Calculated properties

[r²SCAN+U] NdCrO4 (I41/amd): average volume per atom = 14.3 Å³ per atom; vs expt.: volume 14.22 Å³/atom (diffraction)
[r²SCAN] orthorhombic SrEr2O4 (Pnma, orthorhombic): average volume per atom = 14.2 Å³ per atom
[r²SCAN] triclinic SrBiO(AsO4) (P-1, triclinic): average volume per atom = 15.8 Å³ per atom
[r²SCAN+rVV10] orthorhombic iron monotelluride (Cmme, orthorhombic): average volume per atom = 25.1 Å³ per atom; vs expt.: FeTe (P63/mmc): volume 17.67 Å³/atom (diffraction)
[r²SCAN] orthorhombic europium thioaluminate (Cccm, orthorhombic): average volume per atom = 23.1 Å³ per atom
[r²SCAN+U] tetragonal BaMo4O8(PO4)2 (I-42m, tetragonal): average volume per atom = 13.7 Å³ per atom; vs expt.: volume 13.55 Å³/atom (diffraction)
[r²SCAN] orthorhombic UTiNb2O10 (Fddd, orthorhombic): average volume per atom = 13.6 Å³ per atom; vs expt.: volume 13.14 Å³/atom (diffraction)
[r²SCAN+rVV10] monoclinic Li2Nb4O11 (C2/m, monoclinic): average volume per atom = 13.1 Å³ per atom
[r²SCAN+rVV10] NaYSe2 (R-3m): average volume per atom = 25.2 Å³ per atom
[r²SCAN+rVV10] hexagonal Ba3SbBO3 (P6_3/mmc, hexagonal): average volume per atom = 24.4 Å³ per atom
[r²SCAN] ZnPdTeO6 (P-31c): average volume per atom = 11.2 Å³ per atom
[r²SCAN] hexagonal Sc2(HPO3)3 (P6_3/m, hexagonal): average volume per atom = 13.8 Å³ per atom; vs expt.: volume 13.52 Å³/atom (293 K, diffraction)
[r²SCAN] tetragonal Ba2CuScO4 (P4/mmm, tetragonal): average volume per atom = 17.0 Å³ per atom
[r²SCAN] K5La4Si4O16F (I-4): average volume per atom = 14.4 Å³ per atom
[r²SCAN] orthorhombic strontium yttrate (Cmcm, orthorhombic): average volume per atom = 14.9 Å³ per atom; vs expt.: SrY2O4 (Pnma): volume 14.58 Å³/atom (diffraction)
[r²SCAN] BaCa(BO3)F (Cm): average volume per atom = 14.7 Å³ per atom